Calculated properties

[hybrid DFT (HSE06)] GeNSr2Zn in P2_1/m, #11: V/N = 24 Å3/atom
[MACE-MPA-0 (machine-learned potential)] Ge2PbSSe2 in Imm2, #44 (remark: without LO-TO splitting): top zone-centre optical mode = 205 1/cm
[N12] W2Co3PtNi2 in Pmm2, +1.5% uniaxial strain along [001]: calculated E_g = 0.0 eV
[rev-vdW-DF2] trigonal Se (remark: doubtful: it relaxed to a cell whose proportions differ from the given one's by over 8%): calculated smallest valence-to-conduction band gap at the same k-point = 0.513 eV; vs experiment: smallest direct gap 1.95 eV (at an unstated temperature)
[DFT (r2SCAN)] Ge2Pt2Y in P4/nmm, #129: density of states within about 0.2 eV of the Fermi energy = 0.480 states/eV per atom
[r²SCAN+rVV10] Hf4S in Pm-3m: density of states within about 0.2 eV of the Fermi energy = 0.551 states/eV per atom
[EV93] Au5Cu3 in I4mm, at 8 GPa: density of states within about 0.2 eV of the Fermi energy = 0.263 states/eV per atom
[DFT (PBEsol)] Au5Mo in P-62m, #189, +1% biaxial strain parallel to (0001): magnetization M = 0.1 μB/atom
[hybrid DFT (HSE06)] Ga2O3 in Pnma, on the lattice of Sc2O3: calculated smallest valence-to-conduction band gap at the same k-point = 2.699 eV; vs experiment: unstrained Ga2O3 (β, C2/m): smallest direct gap 4.9 eV (ARPES)
[DFT (PBEsol)] CLaNbSi2V in P4/mmm, #123, pressure: 15 GPa: calculated E_g = 0.0 eV
[DFT (PBEsol)] Al2Co5Fe in I4/mmm, #139: magnetization M = 1.1 μB/atom
[hybrid DFT (HSE06)] Ca2F2O in P-3m1, #164: calculated smallest valence-to-conduction band gap at the same k-point = 6.629 eV, modulus of rigidity (Hill average) = 41.44 GPa, modulus of elasticity (Hill average) = 107.1 GPa, elastic stiffness coefficient c11 = 155.9 GPa, elastic stiffness coefficient c12 = 76.99 GPa, elastic stiffness coefficient c13 = 60.82 GPa